Simulation summary

Crystal, Space group, Case, Functional, Result, experimental value
ZrPtSSe3, #156, biaxially strained by +0.75% in the (0001) plane, HSE06+D3(BJ), calculated lowest direct band-gap energy E_dir 0.918 eV; strain energy 1.279 meV atom⁻¹; avg. in-plane stress (+ = tension) 1.306 GPa, -
InSbSSe2, P3m1, +3% shear strain between [11-20] and [1-100], DD-RSH-CAM, calculated lowest direct band-gap energy E_dir 0.867 eV, -
Ga2AlBP4, #121, -, DD-r2SCANH, calculated lowest direct band-gap energy E_dir 1.939 eV, -
half-Heusler NbFeBi, -, -, PBEsol, calculated lowest direct band-gap energy E_dir 1.312 eV, -
B2Al4AsSb5, #156, -, HSE06, calculated lowest direct band-gap energy E_dir 0.383 eV, -
Cd2Hg2ZnSe5 (cadmium mercury zinc selenide), #160, -, HSE06, calculated lowest direct band-gap energy E_dir 0.622 eV, -
ScIn2N3 (scandium indium nitride), #164, biaxially strained by -0.5% in the (0001) plane, PBE0, calculated lowest direct band-gap energy E_dir 2.923 eV, -
Zn5S2Se3, #44, uniaxial [010] strain of +2.4%, r2SCAN, calculated lowest direct band-gap energy E_dir 2.011 eV, "ZnS0.4Se0.6 (alloy, F-43m): band gap = 2.83 eV (film, optical transmittance)"
Mg2Cd2HgTe5 (magnesium cadmium mercury telluride), #160, under 3 GPa pressure, HSE06, calculated lowest direct band-gap energy E_dir 1.490 eV, -
CaIn2TiO6, R3, -, HSE12, calculated lowest direct band-gap energy E_dir 4.838 eV, -
TlPF6, R-3m, +0.8% biaxial strain in the (0001) plane, mBJ+SOC, calculated lowest direct band-gap energy E_dir 7.373 eV, -
Ag2Hg2Sc2TeS5, P1, -, PBEsol, calculated lowest direct band-gap energy E_dir 0.716 eV, -
Zr2PtS2Se4, #156, -, HISS, calculated lowest direct band-gap energy E_dir 1.800 eV, -
YInAl2N4, I-4, +3% biaxial strain in the (001) plane, HSE06, calculated lowest direct band-gap energy E_dir 3.122 eV; strain energy 7.941 meV atom⁻¹; avg. in-plane stress (+ = tension) 2.947 GPa, -
alpha-silver gallium oxide, #166, "uniaxial strain ∥ [1-100]: +3%, transverse dimensions constant", HSE06, calculated lowest direct band-gap energy E_dir 3.360 eV, "unstrained AgGaO2 (β, cristobalite structure, Pna21): band gap = 2.18 eV"
zinc-blende indium(III) phosphide, -, "+3.6% shear, axes [110] and [001]", r2SCAN, calculated lowest direct band-gap energy E_dir 0.899 eV, unstrained InP (F-43m): band gap = 1.34 eV (298 K)
YIn2ScO6 (yttrium indium scandium oxide), #1, using the La2YScO6 cell parameters, HSE06, calculated lowest direct band-gap energy E_dir 3.161 eV, -
AlB2N3, P63mc, -0.5% biaxial strain in the (0001) plane, MS2, calculated lowest direct band-gap energy E_dir 5.444 eV, -
arsenic(III) sulfide, #12, -, HSE06+D3(BJ), calculated lowest direct band-gap energy E_dir 1.586 eV, "As2S3 (phase not stated): smallest direct gap = 2.9 eV (single crystal, 10 K, strong direct-transition edge, optical absorption)"
BaAl2Ge2O8, #147, -, PBEsol+D3, calculated lowest direct band-gap energy E_dir 4.004 eV, -
Pb2TeCl2, #166, -, vdW-DF3-opt2, calculated lowest direct band-gap energy E_dir 1.782 eV, -
Sc3Ga2Al2N7, R-3m, -, HSE06, calculated lowest direct band-gap energy E_dir 2.174 eV, -
Mg2PbGeAs4, #82, -, HSE06, calculated lowest direct band-gap energy E_dir 0.934 eV, -
Ga5AlP4As2, #25, -, HSE06, calculated lowest direct band-gap energy E_dir 2.053 eV, -
B2PAs, #26, -, r2SCAN, calculated lowest direct band-gap energy E_dir 1.277 eV, -
barium nickelate, #186, biaxially strained by +1% in the (0001) plane, HSE06, calculated lowest direct band-gap energy E_dir 3.196 eV, -
CaCd2Zn2Se5 (calcium cadmium zinc selenide), #160, -, PBEsol, calculated lowest direct band-gap energy E_dir 0.705 eV, -
ZrSn2GeO8, #82, -, PBEsol0, calculated lowest direct band-gap energy E_dir 5.005 eV, -
NH4At, Imm2, "+2% biaxial strain in the (001) plane, other dimensions held", HSE06, calculated lowest direct band-gap energy E_dir 3.838 eV, -
Cs5CuO2Te, #123, -, HSE06, calculated lowest direct band-gap energy E_dir 1.934 eV, -
LiScSn2O6 (lithium scandium tin oxide), #146, "uniaxial strain ∥ [0001]: +2.4%, transverse dimensions constant", HSE06, calculated lowest direct band-gap energy E_dir 4.253 eV; strain energy 4.979 meV atom⁻¹; σ_uniaxial (tensile > 0) 5.731 GPa, -
MgZn2Se2Te, #44, -, r2SCAN, calculated lowest direct band-gap energy E_dir 1.760 eV, -